Computed values

| crystal | symmetry | system | theory | remark | result | experiment |
|---|---|---|---|---|---|---|
| LaGaAl | P-6m2, No. 187 | - | DFT-LDA | without LO-TO splitting | highest optical phonon frequency at Γ 333 cm^-1 | - |
| Ca3Ag | P-6m2, No. 187 | - | GGA-PBEsol | without LO-TO splitting | highest optical phonon frequency at Γ 160 cm^-1 | - |
| Mg2Au3Zn3 | Amm2, No. 38 | on the lattice of Mg2Ir3Zn3 | HSE | - | average DOS within approximately ±0.2 eV of the Fermi level 0.191 states/eV per atom | - |
| SrIn2Se4 | I422 | - | WC | - | heat of formation -0.95 eV per atom | - |
| Ga2Se3 | Cmc21, No. 36 | - | HSE06+D3(BJ) | - | average volume per atom 22.2 Å³ per atom | Ga2Se3 (Cc): volume 24.56 Å³/atom (diffraction) |
| FrRbS4 | C2/m | - | HSE | - | calculated Eg 0.00 eV | - |
| BiSbSe2Te | P21/m | at 1 GPa | r2SCAN+D3(BJ) | - | lowest zone-center optical phonon frequency (negative if imaginary) 39.95 cm^-1 | - |
| Hg2PbGeP4 | I-4, No. 82 | - | GGA-PBEsol | - | average volume per atom 24.2 Å³ per atom | - |